First-principles data

Task: estimate the r2SCAN result for Pt₂BaGe₂ (P4/nmm).
Answer: share of sunlight that a flat surface absorbs 39 %, plasmonic quality −ε1/ε2 at 532 nm 0.40, reflectance at 532 nm 55 % and transmittance of daylight through a film 10 nm thick 38 %

Task: estimate the G0W0 with spin-orbit coupling result for paraelectric antimony sulfide iodide.
Answer: computed band gap 2.27 eV
Measurements on it find a band gap of 1.89 eV (paraelectric orthorhombic Pnma, single crystal, 300 K, optical absorption spectroscopy).

Q: What does r2SCAN give for SnInCsTe₄ (I-4)?
A: The magnetic moment is 0.00 μB/atom.

Q: What does HSE06 give for CaSrICl₃ (P2₁)?
A: The computed least direct gap is 5.22 eV and the computed band gap with spin-orbit coupling is 5.02 eV.

Task: estimate the r2SCAN+rVV10 result for BaKPS₄ (Pnma).
Answer: computed band gap 2.56 eV

Task: estimate the r2SCAN result for CaTiO3 (R-3).
Answer: magnetic moment 0.00 μB/atom

Task: estimate the r2SCAN, of the electrons alone result for LiTmO2 (P21/c).
Answer: refractive index 1.862 and birefringence 0.026

Q: What does r2SCAN+rVV10 give for P₂Se₂S (C2)?
A: The exfoliation energy is 16.1 meV/Å².

Q: What does r2SCAN give for TlPb2Ta3O10 (Pmm2)?
A: The formation energy is -2.47 eV/atom.

Q: What does HSE06 give for Mo₂ScAgO₈ (P-3m1)?
A: The computed least direct gap is 4.46 eV.

Q: What does rev-vdW-DF2 give for ThSiTe (I4/mmm)?
A: The formation energy is -0.92 eV/atom.

Task: estimate the PBEsol result for ReNaO₃ (Pm-3m).
Answer: magnetic moment 0.00 μB/atom

Task: estimate the r2SCAN+D4 result for TeIBr (P2₁/m).
Answer: volume 35.4 Å³/atom

Q: What does PBEsol give for Pd3Sn2Se2 (R-3m)?
A: The magnetic moment is 0.00 μB/atom.

Q: What does r2SCAN give for NiLaSi₃ (I4mm)?
A: The formation energy is -0.67 eV/atom.

Q: What does HSE06 give for Be₂OsSi (F-43m)?
A: The density is 9.05 g/cm³.

Q: What does r2SCAN give for beta-lanthanum pentaborate?
A: The magnetic moment is 0.00 μB/atom.

Task: estimate the r2SCAN result for InMg₃ (I4/mmm).
Answer: volume 22.4 Å³/atom

Q: What does r2SCAN give for AuPt₃B (P-62m)?
A: The computed band gap is 0.00 eV.

Q: What does PBE give for Tl₂LaCa (Fm-3m)?
A: The computed band gap is 0.00 eV.

Task: estimate the r2SCAN result for Al₃B₄N (P3m1).
Answer: volume 9.7 Å³/atom

Task: estimate the r2SCAN result for Ni4BeB4 (C2/c).
Answer: formation energy -0.22 eV/atom

Task: estimate the r2SCAN+rVV10 result for K2Cu2SnTe4 (Fmm2).
Answer: volume 28.9 Å³/atom

Q: What does r2SCAN+rVV10 give for PtBiBr (P4/nmm)?
A: The volume is 25.1 Å³/atom.